When SnGeSi (#156) is calculated with GGA-PBEsol, the unit-cell edge length a is 4.152 angstrom, the c lattice constant is 10.23 angstrom, the density ρ is 4.769 g cm⁻³ and the mean nearest-neighbour distance is 2.507 angstrom.
When CdGe2Te3 (#164) is calculated with r2SCAN meta-GGA, the unit-cell edge length a is 4.271 angstrom, the c lattice constant is 10.33 angstrom, the density ρ is 6.521 g cm⁻³ and the mean nearest-neighbour distance is 2.999 angstrom.
As measured, Bi2Se3 (R-3m) has a = 4.138, c = 28.64 Å and a density of 7500 kg/m³. When rhombohedral Bi2Se3 (R-3m) is calculated with PBE+D3(BJ), the unit-cell edge length a is 4.145 angstrom, the c lattice constant is 28.43 angstrom, the density ρ is 7.710 g cm⁻³ and the mean nearest-neighbour distance is 2.905 angstrom.
When ordered Cd0.5Hg0.5S (#115) (uniaxially strained by +1% along [110]) is calculated with GGA-PBEsol, the unit-cell edge length a is 4.162 angstrom, the c lattice constant is 5.818 angstrom, the density ρ is 6.215 g cm⁻³, the mean nearest-neighbour distance is 2.534 angstrom, the shortest Cd–neighbor distance in the first coordination shell is 2.529 angstrom and the longest Cd bond length in the first coordination shell is 2.529 angstrom.
When InAlN2 (Pmc21) (+0.8% biaxial strain in the (001) plane) is calculated with GGA-PBE, the unit-cell edge length a is 3.348 angstrom, the b-axis lattice constant is 5.863 angstrom, the c lattice constant is 5.398 angstrom, the density ρ is 5.322 g cm⁻³, the mean nearest-neighbour distance is 1.980 angstrom and the shortest Al–neighbor distance in the first coordination shell is 1.902 angstrom.
When In4SiGe3O14 (#166) is calculated with GGA-PBE, the unit-cell edge length a is 6.956 angstrom, the c lattice constant is 16.80 angstrom, the density ρ is 6.575 g cm⁻³, the mean nearest-neighbour distance is 1.938 angstrom, the shortest Ge–neighbor distance in the first coordination shell is 1.901 angstrom and the longest Ge bond length in the first coordination shell is 1.922 angstrom.
In experiments on ZnS (hexagonal, P63mc), the density is 4.089 g/cm³ (single crystal, 298 K). When ZnS (P63mc) is calculated with GGA-PBEsol, the unit-cell edge length a is 3.789 angstrom, the c lattice constant is 61.89 angstrom, the density ρ is 4.204 g cm⁻³, the mean nearest-neighbour distance is 2.320 angstrom, the shortest S–neighbor distance in the first coordination shell is 2.320 angstrom and the longest S bond length in the first coordination shell is 2.325 angstrom.
We ran GGA-PBEsol on ordered Ge0.125Si0.875 (#25) (external pressure of 2 GPa) and found that its unit-cell edge length a is 3.837 angstrom, its b-axis lattice constant is 7.672 angstrom, its c lattice constant is 5.407 angstrom, its density ρ is 2.809 g cm⁻³ and its mean nearest-neighbour distance is 2.339 angstrom.
When CsTlP2S6 (#44) (biaxially strained by +2.4% in the (100) plane) is calculated with GGA-PBEsol, the unit-cell edge length a is 7.043 angstrom, the b-axis lattice constant is 9.280 angstrom, the c lattice constant is 8.561 angstrom, the density ρ is 3.511 g cm⁻³, the mean nearest-neighbour distance is 2.295 angstrom and the shortest S–neighbor distance in the first coordination shell is 1.981 angstrom.
We ran GGA-PBE on ordered HgS0.75Te0.25 (#8) (external pressure of 4 GPa) and found that its unit-cell edge length a is 15.21 angstrom, its b-axis lattice constant is 4.267 angstrom, its c lattice constant is 7.086 angstrom, its density ρ is 8.119 g cm⁻³, its mean nearest-neighbour distance is 2.526 angstrom and its Hg-site bond length averaged over the 4 nearest neighbours is 2.644 angstrom.
We ran GGA-PBE on ordered Hf0.4Ti0.6C (#166) (biaxially strained by +1% in the (0001) plane) and found that its unit-cell edge length a is 3.198 angstrom, its c lattice constant is 38.33 angstrom, its density ρ is 8.226 g cm⁻³, its mean nearest-neighbour distance is 2.238 angstrom, its shortest C–neighbor distance in the first coordination shell is 2.214 angstrom and its longest C bond length in the first coordination shell is 2.293 angstrom.
Experiment gives TiCo2 (Fd-3m) a = 6.706 Å (TiCo2(c), cubic). When C15 TiCo2 (Fd-3m) is calculated with GGA-PBE, the unit-cell edge length a is 6.663 angstrom, the density ρ is 7.444 g cm⁻³ and the mean nearest-neighbour distance is 2.491 angstrom.
When AlBiO3 (#148) is calculated with PBE+D3(BJ), the unit-cell edge length a is 5.029 angstrom, the mean nearest-neighbour distance is 1.947 angstrom, the shortest Bi–neighbor distance in the first coordination shell is 2.100 angstrom and the longest Bi bond length in the first coordination shell is 2.100 angstrom.
When NiPt (#166) is calculated with GGA-PBEsol, the unit-cell edge length a is 2.677 angstrom, the c lattice constant is 12.55 angstrom, the density ρ is 16.23 g cm⁻³ and the mean nearest-neighbour distance is 2.601 angstrom.
When ZrMoN2 (#187) (biaxially strained by +1% in the (0001) plane) is calculated with GGA-PBEsol, the unit-cell edge length a is 2.967 angstrom, the c lattice constant is 5.788 angstrom, the density ρ is 8.098 g cm⁻³, the mean nearest-neighbour distance is 2.200 angstrom, the shortest Zr–neighbor distance in the first coordination shell is 2.335 angstrom and the longest Zr bond length in the first coordination shell is 2.335 angstrom.
When ordered CdSe0.5Te0.5 (#156) (biaxially strained by +1.5% in the (0001) plane) is calculated with GGA-PBE, the unit-cell edge length a is 4.585 angstrom, the c lattice constant is 7.310 angstrom, the density ρ is 5.381 g cm⁻³, the mean nearest-neighbour distance is 2.739 angstrom, the shortest Cd–neighbor distance in the first coordination shell is 2.684 angstrom and the longest Cd bond length in the first coordination shell is 2.863 angstrom.
We ran PBE+U on Fe4As2O9 (#14) and found that its unit-cell edge length a is 6.014 angstrom, its b-axis lattice constant is 8.353 angstrom, its c lattice constant is 8.004 angstrom and its interaxial angle β in the conventional cell is 90.10 degrees.
Experimentally, Ca2MgH4P2O10 (P-1) has a = 5.734, b = 6.78, c = 5.441 Å (single crystal, single-crystal diffractometry, on the paper's own axes). Experimentally, unstrained Ca2MgH4P2O10 (collinsite, P-1) has a density of 2.955 g/cm³ (single crystal, calculated from X-ray cell). We ran GGA-PBEsol on Ca2MgH4P2O10 (#2) (biaxially strained by +2% in the (001) plane) and found that its unit-cell edge length a is 5.550 angstrom, its b-axis lattice constant is 5.818 angstrom, its c lattice constant is 6.734 angstrom, its density ρ is 2.902 g cm⁻³, its mean nearest-neighbour distance is 1.493 angstrom and its shortest Ca–neighbor distance in the first coordination shell is 2.388 angstrom.
We ran GGA-PBE on KFeCr2O8 (#12) and found that its unit-cell edge length a is 8.945 angstrom, its b-axis lattice constant is 5.529 angstrom, its c lattice constant is 7.835 angstrom, its density ρ is 2.806 g cm⁻³, its mean nearest-neighbour distance is 1.782 angstrom and its interaxial angle β in the conventional cell is 93.03 degrees.
We ran GGA-PBE on ordered Hf0.75Ti0.25O2 (#123) (external pressure of 20 GPa) and found that its unit-cell edge length a is 3.481 angstrom, its c lattice constant is 9.850 angstrom, its density ρ is 9.897 g cm⁻³, its mean nearest-neighbour distance is 2.124 angstrom, its shortest Ti–neighbor distance in the first coordination shell is 2.096 angstrom and its longest Ti bond length in the first coordination shell is 2.096 angstrom.
When HfZr3TiN5 (Cm) is calculated with GGA-PBEsol, the unit-cell edge length a is 10.50 angstrom, the b-axis lattice constant is 3.173 angstrom, the c lattice constant is 7.765 angstrom, the density ρ is 8.409 g cm⁻³, the mean nearest-neighbour distance is 2.206 angstrom and the interaxial angle β in the conventional cell is 119.5 degrees.
When ordered ZrGa1.5Al1.5 (#119) is calculated with GGA-PBEsol, the unit-cell edge length a is 3.969 angstrom, the c lattice constant is 17.08 angstrom, the density ρ is 5.833 g cm⁻³, the mean nearest-neighbour distance is 2.809 angstrom, the shortest Al–neighbor distance in the first coordination shell is 2.807 angstrom and the longest Al bond length in the first coordination shell is 3.012 angstrom.
Experimentally, unstrained Ag (P63/mmc) has a = 2.93, c = 4.79 Å (diffraction). Experimentally, unstrained Ag (phase not stated) has a density of 10.5 g/cm³ (293 K, cubic). When hcp Ag (P63/mmc) (-0.5% uniaxial strain along [0001]) is calculated with GGA-PBE, the unit-cell edge length a is 2.941 angstrom, the c lattice constant is 4.759 angstrom, the density ρ is 10.05 g cm⁻³, the mean nearest-neighbour distance is 2.923 angstrom, the shortest Ag–neighbor distance in the first coordination shell is 2.923 angstrom and the longest Ag bond length in the first coordination shell is 2.941 angstrom.
When Mn2Nb4Si5 (#72) is calculated with GGA-PBE, the unit-cell edge length a is 7.924 angstrom, the b-axis lattice constant is 16.13 angstrom and the c lattice constant is 4.998 angstrom.
We ran r2SCAN+D3(BJ) on TaNbSeSTe2 (#156) and found that its unit-cell edge length a is 3.533 angstrom, its c lattice constant is 26.65 angstrom, its density ρ is 7.379 g cm⁻³, its mean nearest-neighbour distance is 2.620 angstrom, its shortest S–neighbor distance in the first coordination shell is 2.473 angstrom and its longest S bond length in the first coordination shell is 2.477 angstrom.
When Zr3Ge3N8 (Imm2) is calculated with GGA-PBE, the unit-cell edge length a is 6.011 angstrom, the b-axis lattice constant is 6.317 angstrom, the c lattice constant is 9.223 angstrom, the density ρ is 5.724 g cm⁻³, the mean nearest-neighbour distance is 1.983 angstrom and the shortest Zr–neighbor distance in the first coordination shell is 2.049 angstrom.
We ran GGA-PBEsol on In5GaPAs5 (#156) and found that its unit-cell edge length a is 4.233 angstrom, its c lattice constant is 20.77 angstrom, its density ρ is 5.407 g cm⁻³, its mean nearest-neighbour distance is 2.567 angstrom, its shortest P–neighbor distance in the first coordination shell is 2.544 angstrom and its longest P bond length in the first coordination shell is 2.576 angstrom.
When Ag2AlGaTe4 (#82) is calculated with GGA-PBE, the unit-cell edge length a is 6.408 angstrom, the c lattice constant is 12.29 angstrom, the density ρ is 5.417 g cm⁻³ and the mean nearest-neighbour distance is 2.700 angstrom.
We ran PBE+D3(BJ) on NbMoS4 (#187) (uniaxially strained by +0.5% along [11-20]) and found that its unit-cell edge length a is 3.224 angstrom, its c lattice constant is 11.94 angstrom, its density ρ is 4.882 g cm⁻³, its mean nearest-neighbour distance is 2.430 angstrom, its shortest Mo–neighbor distance in the first coordination shell is 2.412 angstrom and its longest Mo bond length in the first coordination shell is 2.417 angstrom.
When Ga4P (#215) is calculated with rev-vdW-DF2, the unit-cell edge length a is 4.693 angstrom, the density ρ is 4.979 g cm⁻³ and the mean nearest-neighbour distance is 2.419 angstrom.
Experiment gives HgS (P3221) a = 4.146, c = 9.497 Å (cinnabar). We ran PBE+D3(BJ) on α-HgS (remark: doubtful) and found that its unit-cell edge length a is 4.132 angstrom.
We ran GGA-PBE on NiAl5 (#12) (uniaxially strained by -4.5% along [100]) and found that its unit-cell edge length a is 13.49 angstrom, its b-axis lattice constant is 2.926 angstrom, its c lattice constant is 4.785 angstrom, its density ρ is 3.607 g cm⁻³, its mean nearest-neighbour distance is 2.615 angstrom and its shortest Al–neighbor distance in the first coordination shell is 2.578 angstrom.